Computed values

PBEsol run on Pd4AuIn [C2/m] finished: near-Fermi-level density of states (DOS, window half-width ≈ 0.2 eV) = 0.484 states/eV per atom
HSE06+D3(BJ) run on S2As2O9 [P2_1/c], at 1 GPa finished: calculated minimum direct band gap = 6.127 eV
vdW-DF-cx run on Cs2CaMn2Te4 [C2/m] finished: calculated E_gap = 1.3 eV
PBEsol run on AuNi2VS4 [P-42m] finished: average volume per atom = 19 A^3/atom
PBEsol run on ZrAgGa [P-62m] finished: near-Fermi-level density of states (DOS, window half-width ≈ 0.2 eV) = 0.368 states/eV per atom, isotropic shear modulus μ (Hill approximation) = 48.59 GPa, polycrystalline Young's modulus (Hill) = 129.1 GPa, single-crystal elastic constant C11 = 179.9 GPa, single-crystal elastic constant C12 = 90.69 GPa, single-crystal elastic constant C13 = 105.7 GPa
PBEsol run on MgLuPd4In2 [R-3m], +0.75% uniaxial strain along [0001] finished: near-Fermi-level density of states (DOS, window half-width ≈ 0.2 eV) = 0.372 states/eV per atom, E(ε) − E(0) = 0.497 meV per atom, uniaxial stress (tension positive) = 1.169 GPa
r²SCAN run on MnPt [Amm2] (remark: not the ground state) finished: magnetization M = 2.2 Bohr magnetons per atom
SOGGA run on Z phase (NbCrN) finished: average volume per atom = 11 A^3/atom; vs measured: volume = 11.36 Å³/atom (diffraction)